Computed values

Calculations on Sc3N (R-3c) with MS1 yield a near-Fermi-level density of states (DOS, window half-width ≈ 0.2 eV) of 1.209 states/eV per atom.

Calculations on TiV3Mo2Ru2N4 (C2) with DFT (PBEsol) (remark: doubtful: it relaxed to a cell whose proportions differ from the given one's by over 8%) yield a polycrystalline longitudinal sound velocity of 6.807 km s⁻¹, a vt (polycrystal) of 3.517 km s⁻¹ and an elastic-constant Debye temperature TD of 526.6 K.

With r2SCAN meta-GGA, we obtain for As4 Be1 Sn2 Zn1 (I-42m, tetragonal) a calculated band gap of 0.47 eV.

Calculations on Co2Sn2Si (P-3m1) with HISS (remark: without LO-TO splitting) yield a highest-frequency Γ mode without LO–TO splitting of 367 cm-1.

With r2SCAN+D3(BJ), we obtain for Br1 N1 Ti1 (R-3m, rhombohedral) (-2% [11-20] uniaxial strain) a calculated band gap of 0.75 eV.

With DFT-LDA, we obtain for NiAu2In (P4/mmm) (on the lattice of PdAu2In) a near-Fermi-level density of states (DOS, window half-width ≈ 0.2 eV) of 0.601 states/eV per atom, an average vF of 5.002 10⁵ m/s and a maximum site-projected spin moment of 0.000 μB.

Calculations on YLu3O8 (Cm) with HSE06 hybrid DFT (remark: doubtful: it includes the strain energy of another functional's geometry) yield an E_mix (ref. YO2 and LuO2, both C2/m) of 0.667 meV atom⁻¹.

Calculations on Br2 Cs1 F1 Sn1 (P21/m, monoclinic) with DFT (PBEsol) yield a calculated band gap of 2.69 eV.

Calculations on ordered Sc0.5In0.5N (R-3m, rhombohedral) with r2SCAN meta-GGA (remark: without LO-TO splitting) yield a highest-frequency Γ mode without LO–TO splitting of 598 cm-1.

With HSE06 hybrid DFT, we obtain for Ba2 O6 Se1 Sr1 (Fm-3m, cubic) a volume of 14.6 Å³/atom.

With HSE06 hybrid DFT, we obtain for ordered Sc0.875Al0.125N (Cmmm, orthorhombic) a calculated smallest direct gap of 1.168 eV.

With r2SCAN+D4, we obtain for As4 Ga4 In1 P1 (R3m, rhombohedral) (1 GPa) a volume of 22.8 Å³/atom.

Calculations on Hf1 Mg1 O6 Sc2 (R3, rhombohedral) with DFT (PBEsol) (remark: doubtful) yield a reciprocal of the direction-averaged inverse hole effective mass of 1.351 mₑ.

Calculations on Hf1 Si1 W1 (Ima2, orthorhombic) with HSE06 hybrid DFT yield a near-Fermi-level density of states (DOS, window half-width ≈ 0.2 eV) of 0.356 states/eV per atom.

With r2SCAN meta-GGA, we obtain for Fe1 Ni4 Pd1 (F-43m, cubic) (remark: doubtful) a net magnetization of 1.00 μB per atom.

With DFT (PBEsol), we obtain for Al5 As5 Ga1 P1 (P3m1, trigonal) (-2.4% isotropic strain within the (0001) plane) a static dielectric constant κ of 11.7.

Calculations on Al3 Ba1 Mg1 (I-4m2, tetragonal) (+2% [100] uniaxial strain) with DFT (PBEsol) yield a lowest zone-center optical phonon frequency (negative if imaginary) of 105.2 cm-1.

Calculations on As1 In6 P3 Sb2 (P3m1, trigonal) (-0.5% [1-100] uniaxial strain) with DFT (PBEsol) yield a volume of 28.7 Å³/atom.

With MACE-MPA-0 (machine-learned potential), we obtain for Ga1 K1 Mg2 O4 (I-42m, tetragonal) a single-crystal elastic constant C44 of 52.45 GPa, a polycrystalline Poisson's ratio ν (Hill average) of 0.302, a polycrystalline longitudinal sound velocity of 6.288 km s⁻¹, a vt (polycrystal) of 3.348 km s⁻¹ and an elastic-constant Debye temperature TD of 466.4 K.

Calculations on Al2 As1 In2 Sb3 (P-4m2, tetragonal) with r2SCAN meta-GGA yield a reciprocal of the direction-averaged inverse hole effective mass of 0.111 mₑ, a shear modulus (VRH average) of 28.41 GPa, a Young's modulus (Voigt–Reuss–Hill average) of 72.34 GPa, a single-crystal elastic constant C11 of 97.66 GPa and a single-crystal elastic constant C12 of 23.05 GPa.

With HSE06 hybrid DFT, we obtain for ordered In0.75Ga0.25P (Pmm2, orthorhombic) a calculated band gap of 1.57 eV. As measured, In0.75Ga0.25P (P63mc) has a band gap of 1.6 eV (nanostructure, 10 K, photoluminescence assigned to band-to-band emission).

Calculations on Bi8 Pd1 Rh3 (C2/m, monoclinic) with PET-MAD-S 1.6 (machine-learned potential) (remark: doubtful: the cell and its end members may not have kept one structure) yield an E_mix (ref. Bi2Pd and Bi2Rh, both I4/mmm) of -1.183 meV atom⁻¹.

With DFT (PBEsol), we obtain for Al1 Ga3 Ge2 Rb4 Si2 (Imm2, orthorhombic) (+2.4% [001] uniaxial strain) an elastic strain energy of 4.719 meV atom⁻¹ and a tension-positive uniaxial stress of 2.088 GPa.

Calculations on Pd5 Si1 Sn1 (P4/mmm, tetragonal) with DFT (PBEsol) yield a calculated band gap of 0.00 eV.

Calculations on β-SeO2 (+1.6% (001) biaxial strain, out-of-plane dimension fixed) with evGW@r2SCAN yield a calculated smallest direct gap of 6.491 eV.

With WC, we obtain for Cr1 Na2 Te4 Ti1 (P2/m, monoclinic) (remark: doubtful: it includes the strain energy of another functional's geometry) a formation energy from the elements of -0.64 eV atom⁻¹.

Calculations on Se3 Ti2 (R-3c, rhombohedral) with MACE-MPA-0 (machine-learned potential) yield a volume of 20.9 Å³/atom.

Calculations on Ru3 V2 (I4/mmm, tetragonal) with r2SCAN meta-GGA yield a near-Fermi-level density of states (DOS, window half-width ≈ 0.2 eV) of 0.767 states/eV per atom, an intraband plasma frequency ωp (isotropic average) of 3.462 eV, an ωp (basal plane) of 3.926 eV, a Drude plasma energy ħω_p along the c axis of 2.265 eV, a product of resistivity and electron mean free path, averaged over directions of 13.19 10⁻¹⁶ Ω m² and an in-plane ρλ product of 10.62 10⁻¹⁶ Ω m².

Calculations on CaZn5O6 (P31m) with r2SCAN meta-GGA yield a calculated band gap of 1.70 eV.

With r2SCAN meta-GGA, we obtain for Bi1 S4 Tl2 Y1 (P2/m, monoclinic) a static dielectric constant κ of 48.8.

With r2SCAN+D4, we obtain for antifluorite Mg2C (+3% isotropic strain within the (001) plane) a lowest zone-center optical phonon frequency (negative if imaginary) of 344.4 cm-1, a relative permittivity εr (electronic contribution, averaged over directions) of 8.203 and an isotropically averaged refractive index n(λ → ∞) of 2.864.

Calculations on Co3 N1 Pt1 (Pm-3m, cubic) with vdW-DF-cx yield a net magnetization of 1.00 μB per atom.